Calculated properties

AlGaO<sub>3</sub> (R32, No. 155), R32 order with 12% unlike pairs; SevenNet-0 (machine-learned potential); mean atomic volume 9.4 A^3/atom
CsCl-type AuLu; MACE-MPA-0 (machine-learned potential); mean atomic volume 22.0 A^3/atom; vs experiment: volume 21.35 Å³/atom (diffraction)
CoIr (R-3m, No. 166); DFT (PBEsol); mean atomic volume 12.4 A^3/atom
cubic CaO<sub>3</sub>Ti, +1% biaxial strain in the (001) plane; PET-OMat-S (machine-learned potential); mean atomic volume 11.9 A^3/atom; vs experiment: unstrained CaO3Ti (Pnma): volume 11.17 Å³/atom (298 K, diffraction)
B20 RhSi (P2<sub>1</sub>3, No. 198); DFT (r2SCAN); mean atomic volume 12.9 A^3/atom; vs experiment: RhSi (P21/c): volume 13.04 Å³/atom (diffraction)
NaHTi2O5 (Cm); PBE+D3(BJ); mean atomic volume 11.4 A^3/atom
Si<sub>2</sub>Sn (Fm-3m, No. 225); GFN1-xTB (tight binding); mean atomic volume 21.8 A^3/atom
N<sub>4</sub>Sc<sub>3</sub>Ti (Pm-3m, No. 221); RPBE; mean atomic volume 11.2 A^3/atom